compound  space group  theory  result  measured
AgGaCr4Se8 (silver gallium chromium selenide)  F-43m  r2SCAN meta-GGA  band gap pressure coefficient -14.9 meV/GPa; theoretical dE_g/d ln V 1.11 eV; theoretical dE_g^dir/d ln V 1.11 eV; slope of ln(magnetic moment) vs. ln(volume) 0.48; bulk modulus B 74.4 GPa  -
LaCuAlSi2 (lanthanum copper aluminum silicide)  I-4m2  r2SCAN meta-GGA  avg. Bader charge (La) 1.40 e; avg. Bader charge (Cu) -0.27 e; avg. Bader charge (Al) 1.75 e; avg. Bader charge (Si) -1.44 e  -
La4In2C (lanthanum indium carbide)  I4_1/amd  r2SCAN meta-GGA  plasma frequency 2.39 eV; Fermi velocity vF (rms) 2.92 ×10⁵ m/s; ρ0 × λ 26.4 ×10⁻¹⁶ Ω m²; ωp,min 1.73 eV; plasma frequency along the direction where it is highest 2.65 eV; ρλ product along the best axis 21.8 ×10⁻¹⁶ Ω m²  -
C6H5N3O3  P2_1/c  r²SCAN+rVV10  average volume per atom 10.1 Å³/atom  volume 11.00 Å³/atom (298 K, diffraction)
MoF5  Pbcm  HSE06 hybrid DFT  theoretical smallest valence-to-conduction band separation at the same k-point 2.48 eV  -
intermetallic Y3Ni3Ga  Cmcm  r2SCAN meta-GGA  Re εr at 633 nm wavelength -2.8; ε″(633 nm) 17  -
Nb5SnGe2 (niobium tin germanide)  I4/mcm  r2SCAN meta-GGA  worst-axis ρ0λ 19.3 ×10⁻¹⁶ Ω m²  -
RbSrVS4 (rubidium strontium vanadium sulfide)  P2_1/m  r²SCAN+rVV10  energy above the hull (EAH) 0.0 meV/atom; cohesive energy per atom 4.45 eV/atom; density 3.08 g/cm³  -